{"formula": "Ba3HfTi2O9", "sg": "P4/mmm", "case": "uniaxial strain ε = -1% along [001]", "xc": "GGA-PBE", "remark": "doubtful", "harmonic mean of the directional hole effective masses [m₀]": 1.283}
{"formula": "ordered H2Mg0.5Zn0.5O2", "sg": "C2/m", "case": "uniaxial strain ε = -0.75% along [010]", "xc": "PBE+D3(BJ)", "volume per atom [Å³/atom]": 8}
{"formula": "Zr2WTiSe8", "case": "isolated sheet", "xc": "LDA", "remark": "doubtful", "density of states within about 0.2 eV of the Fermi energy [states/eV per atom]": 0.488}
{"formula": "ordered In0.8Al0.2N", "sg": "C2/m", "case": "under biaxial strain of -1% in the (001) plane", "xc": "GGA-PBEsol", "harmonic mean of the directional hole effective masses [m₀]": 0.497, "energy relative to the unstrained structure [meV per atom]": 2.842, "mean in-plane stress σ∥ (positive = tensile) [GPa]": -3.735}
{"formula": "HfSnTe4", "sg": "I-4", "case": "under biaxial strain of -2.4% in the (001) plane", "xc": "GGA-PBE", "strain along the (001) plane normal [%]": 2.261}
{"formula": "HfVMnOs", "sg": "F-43m", "xc": "r²SCAN", "formation energy from the elements [eV per atom]": -0.3}
{"formula": "CrNbC2", "sg": "R-3m", "xc": "rSCAN", "density of states within about 0.2 eV of the Fermi energy [states/eV per atom]": 0.390, "mean carrier speed at the Fermi energy [10⁵ m/s]": 4.610, "spin polarisation near the Fermi level [%]": 28.06, "maximum atom-resolved spin moment [μB]": 2.403}
{"formula": "Ca2Ti2MnO8", "sg": "C2/m", "xc": "optB86b-vdW", "maximum atom-resolved spin moment [μB]": 2.677}
{"formula": "In5GaP6", "sg": "P3m1", "xc": "GFN1-xTB (tight binding)", "volume per atom [Å³/atom]": 26}
{"formula": "AlBAs2", "sg": "R3m", "xc": "PBE0@PBE", "theoretical direct band gap [eV]": 2.091}
{"formula": "ZrTa6C7", "sg": "R-3m", "xc": "PET-OMat-S (machine-learned potential)", "minimum optical phonon frequency ω_min at the Γ point (imaginary modes negative) [cm⁻¹]": 64.23}
{"formula": "Ga3P2N", "sg": "Cmc21", "case": "under uniaxial strain of +2.4% in the [001] direction, other dimensions fixed", "xc": "HSE06@PBE", "theoretical direct band gap [eV]": 2.352}
{"formula": "InAlO3", "sg": "R3m", "xc": "MACE-MPA-0 (machine-learned potential)", "minimum optical phonon frequency ω_min at the Γ point (imaginary modes negative) [cm⁻¹]": 175.8}
{"formula": "InP", "sg": "I4/mcm", "expt.": "InP (F-43m): formation enthalpy -88.7 kJ/mol (298 K)", "xc": "MACE-MPA-0 (machine-learned potential)", "formation energy from the elements [eV per atom]": 0.3}
{"formula": "CaCu3Zn2", "sg": "Cmmm", "case": "under biaxial strain of -3% in the (010) plane", "xc": "GGA-PBE", "cell length a [angstrom]": 5.098, "lattice constant b [angstrom]": 9.196, "unit cell dimension c [angstrom]": 4.007, "density ρ [g/cm³]": 6.390, "mean distance to the closest neighbouring atom [angstrom]": 2.580, "distance from copper to the closest atom in its first coordination shell [angstrom]": 2.500}
{"formula": "Si5Ge3", "sg": "P-43m", "case": "at 1.5 GPa", "xc": "GGA-PBEsol", "minimum optical phonon frequency ω_min at the Γ point (imaginary modes negative) [cm⁻¹]": 86.54}
{"formula": "ordered GaTe0.5Se0.5", "case": "isolated sheet, uniaxially strained in-plane by -1%, normal to a shortest lattice vector", "xc": "r²SCAN", "minimum optical phonon frequency ω_min at the Γ point (imaginary modes negative) [cm⁻¹]": 45.91}
{"formula": "ordered Zr0.5Ti0.5Se2", "sg": "R-3m", "xc": "r²SCAN", "density of states within about 0.2 eV of the Fermi energy [states/eV per atom]": 0.453}
{"formula": "ordered Sn0.1Ge0.1Si0.8", "sg": "R3m", "case": "under biaxial strain of +1.5% in the (0001) plane", "xc": "GGA-PBE", "volume per atom [Å³/atom]": 23}
{"formula": "ordered Ge0.5Si0.5O2", "sg": "F-43m", "xc": "B3LYP", "theoretical direct band gap [eV]": 6.371}
{"formula": "ordered Hf0.5Zr0.25Ti0.25O2", "sg": "P-42m", "case": "under biaxial strain of +2.4% in the (001) plane", "xc": "MACE-MPA-0 (machine-learned potential)", "volume per atom [Å³/atom]": 11}
{"formula": "LuSc2N3", "sg": "Immm", "case": "uniaxial strain ε = +0.8% along [001]", "xc": "r²SCAN", "remark": "without LO-TO splitting", "ω_max(Γ) [cm⁻¹]": 560}
{"formula": "LaLuTa2O8", "sg": "C2", "xc": "GGA-PBE", "volume per atom [Å³/atom]": 13}
{"formula": "ordered Ga0.75Al0.25As", "sg": "P3m1", "case": "uniaxial strain ε = +1.5% along [0001]", "xc": "GGA-PBE", "volume per atom [Å³/atom]": 24}
{"formula": "ordered Ta0.5Nb0.5Co3", "sg": "P4/mmm", "xc": "GGA-PBEsol", "theoretical E_gap [eV]": 0.0}
{"formula": "TaNbMoSi6", "sg": "P2", "xc": "PET-MAD-S 1.6 (machine-learned potential)", "formation energy from the elements [eV per atom]": -0.5}
{"formula": "TiMoC", "sg": "P3m1", "xc": "GGA-PBEsol", "density of states within about 0.2 eV of the Fermi energy [states/eV per atom]": 0.639, "mean carrier speed at the Fermi energy [10⁵ m/s]": 2.082}
{"formula": "ordered Ga1.5Al0.5O3", "sg": "Cm", "case": "uniaxial strain ε = -2% along [010]", "xc": "GGA-PBEsol", "cell length a [angstrom]": 12.27, "lattice constant b [angstrom]": 2.946, "unit cell dimension c [angstrom]": 5.773, "density ρ [g/cm³]": 5.444, "mean distance to the closest neighbouring atom [angstrom]": 1.855, "distance from aluminum to the closest atom in its first coordination shell [angstrom]": 1.876}
{"formula": "Ti2N2O", "sg": "Cmc21", "case": "(010) biaxial strain, ε∥ = +1.5%, ε⊥ = 0", "xc": "AM05", "remark": "doubtful: the k-points may have missed a band edge, or a crossing of bands", "effective mass of electrons [m₀]": 0.98}
{"formula": "ScAl3O6", "sg": "Cm", "case": "under biaxial strain of +1.2% in the (100) plane", "xc": "vdW-DF-cx", "remark": "doubtful", "effective mass of electrons [m₀]": 1.36}
{"formula": "ordered Ba0.5Sr0.5Zr0.5Ti0.5O3", "sg": "Pmm2", "case": "under biaxial strain of +4.5% in the (001) plane", "xc": "GGA-PBEsol", "effective mass of electrons [m₀]": 1.42}
{"formula": "CuSn", "sg": "P6/mmm", "expt.": "CuSn (P63/mmc): volume 19.33 Å³/atom (diffraction)", "xc": "SevenNet-0 (machine-learned potential)", "volume per atom [Å³/atom]": 20}